Simulation summary

We ran vdW-DF-cx on LaRh (Cmcm, No. 63) and found that its ΔEf is -0.7 eV/atom. In experiments on it, the formation enthalpy is -113 kJ/mol (298 K, high temperature calorimetry).
When zinc-blende AlN is calculated with LDA, the volume is 10 Å3/atom. In the lab, AlN (P63mc) shows a volume of 10.43 Å³/atom (diffraction).
We ran HSE06+D3 on SrHI3O9 (P21/c, No. 14) and found that its ΔEf is -0.9 eV/atom.
When rock-salt BaSe (Fm-3m) is calculated with HSE06, the static relative permittivity is 12. As measured, it has a static permittivity of 10.7.
When infinite-layer LaNiO2 is calculated with r2SCAN+U, the volume is 13 Å3/atom.
We ran r2SCAN0 on SrFe12O19 (P63/mmc) and found that its net magnetization is 0.6 μ_B/atom. In the lab, SrFe12O19 (P63/mmc) shows a saturation moment per atom of 0.631 μB (M-type hexagonal ferrite, per formula unit, at 0 K).
We ran B3LYP on NaLiHSiB3O8 (P21/c, No. 14) and found that its calculated band gap is 7.3 eV.
When Ge is calculated with r2SCAN, Reuss's bound at 300 K, the B0 is 69 GPa. Measurements on it find a bulk modulus of 77 GPa (experimental reference value).
When spinel MnCr2S4 (Fd-3m) is calculated with BLYP, the calculated band gap is 0.5 eV.
When CaZn2P2 (P-3m1, No. 164) (structure relaxed at the r²SCAN level) is calculated with HSE06 with spin-orbit coupling, the calculated band gap is 1.5 eV.
When A15 V3Sn (Pm-3n, No. 223) is calculated with LAK (remark: in its own antiferromagnetic order), the net magnetization is 0.0 μ_B/atom.
When rock-salt EuS (Fm-3m, No. 225) is calculated with rev-vdW-DF2 (remark: without LO-TO splitting), the highest-frequency Γ mode without LO–TO splitting is 213 cm-1. In the lab, it shows a zone-centre TO phonon of 178 cm⁻¹ (300 K).
We ran PBEsol on FeV2O4 (Fd-3m) and found that its single-crystal elastic constant C33 is 241 GPa, its single-crystal elastic constant C44 is 52.7 GPa and its single-crystal elastic constant C66 is 52.7 GPa.
When PdPb2 (I4/mcm) is calculated with r2SCAN+D3, the ΔEf is -0.2 eV/atom.
When Cs3Sb2Br9 (P-3m1, No. 164) is calculated with HSE06+D3, the a is 7.795 Å and the c-axis lattice parameter is 9.616 Å. In experiments on Cs3Sb2Br9 (P-3m1), a = 7.93, c = 9.716 Å.
We ran r2SCAN+D4 on BaCrO4 (Pnma) and found that its volume is 15 Å3/atom. As measured, it has a volume of 15.38 Å³/atom (diffraction).
When defect chalcopyrite HgIn2Se4 (at the r2SCAN+rVV10 geometry) is calculated with G₀W₀@r2SCAN, plus r2SCAN's shift by spin-orbit coupling, the calculated minimum direct energy gap is 1.52 eV. Experimentally, it has a band gap of 1.45 eV.
When CsTa3O6(SeO3)2 (P-3m1, No. 164) (structure relaxed at the r²SCAN level) is calculated with B3LYP, the calculated band gap is 4.5 eV.
We ran HSE06, corrected for spin-orbit coupling on Th3P4-type La3Te4 and found that its calculated band gap is 0.0 eV.
We ran B3LYP on A15 V3Ga (Pm-3n) (remark: in its own antiferromagnetic order) and found that its net magnetization is 0.0 μ_B/atom.
We ran AM05 on alpha-Dy (remark: 4f moments left out) and found that its spin magnetic moment of Dy is 0.00 μ_B. Experimentally, it has an ordered moment of 9.5 μB (for Dy, same in ferromagnetic and helical states, neutron diffraction).
We ran PBE+D3 on α-Sn and found that its B0 is 39 GPa. In experiments on it, the bulk modulus is 43 GPa (diamond cubic (alpha)).
We ran AM05 on LaVO4 (P21/c, No. 14) (remark: without LO-TO splitting) and found that its highest-frequency Γ mode without LO–TO splitting is 884 cm-1. Experiment gives LaVO4 (P21/c) a highest zone-centre phonon of 874.1 cm⁻¹ (monoclinic monazite, powder, 300 K, Raman spectroscopy).
When celestine (SrSO4) (Pnma, No. 62) is calculated with revPBE+D3 (remark: of the electrons alone, at long wavelengths), the index of refraction (n) is 1.67 and the birefringence Δn is 0.0114. In the lab, it shows a refractive index of 1.622 (celestine) and a size of the birefringence of 0.009 (celestine, at 589 nm, gamma minus alpha).